Computed values

* Cu₂MoBr₆ (R3̄, #148), (0001) slab: r²SCAN+rVV10 surface energy σ 0.15 J m-2
* Co₃RuO₈ (Immm, #71): r2SCAN shear modulus 130 GPa, elastic modulus 336 GPa
* Ti₂VN₂ (Immm, #71): r2SCAN volume per atom 10.7 Å3/atom
* Hf₂TcFe₃ (P6₃/mmc, #194): r2SCAN E_form -0.26 eV atom⁻¹
* Ag2CdSiS4 (Pc): HSE06 calculated minimum direct band gap 2.66 eV, calculated fundamental gap including spin–orbit effects 2.58 eV; vs lab value: Ag2CdSiS4 (Pmn21): band gap = 2.56 eV (powder, diffuse reflectance)
* Ba2SiS4 (P21/m): r²SCAN+rVV10 shear modulus 20 GPa, elastic modulus 50 GPa
* Ag2HgGeTe2S2 (C2): r²SCAN+rVV10 shear modulus 14 GPa, elastic modulus 37 GPa
* Li₂Mn₃I₈ (R3̄m, #166): r²SCAN+rVV10 calculated density 4.65 g/cm3, formation energy with respect to competing phases 42 meV/atom, E_coh 2.88 eV atom⁻¹
* PbIn₂O₅ (Cmcm, #63): the study of doping limits (r²SCAN, against HSE06's band edges) n-type doping limit below the conduction band minimum -0.72 eV, p-type dopability limit above the valence band edge 1.67 eV
* CaLa2SnO6 (R-3): a hybrid's calculation of manganese's light (HSE06 ΔSCF on r²SCAN+U's structure, scaled to measurement) photon energy of Mn(II) emission 1.976 eV
* La2YO3 (P-3m1), (0001) surface: r²SCAN+rVV10 surface energy σ 1.30 J m-2
* spinel Y₂MgTe₄: G0W0@r²SCAN (with r²SCAN's spin-orbit coupling added) calculated direct bandgap Eg,dir (G0W0 with SOC) 1.67 eV, calculated difference between the direct and fundamental band gaps (G0W0+SOC) 0.00 eV
* Pd₇Se₄ (P2₁2₁2, #18), (001) slab: the study of adsorption in HSE06+D4 (starting from r²SCAN's structures) E_ads of OH (HSE06+D4) 0.94 eV
* Au₂S (Pn3̄m, #224): HSEsol volume per atom 24.0 Å3/atom; vs lab value: volume = 21.09 Å³/atom (diffraction)
* diopside (CaMgSi₂O₆): HSE06 with spin-orbit coupling where it matters, at 300 K electron density-of-states effective mass (HSE06) 0.44 m₀
* Ga₂GeSe (I4̄2d, #122): HSE06+D3 volume per atom 23.1 Å3/atom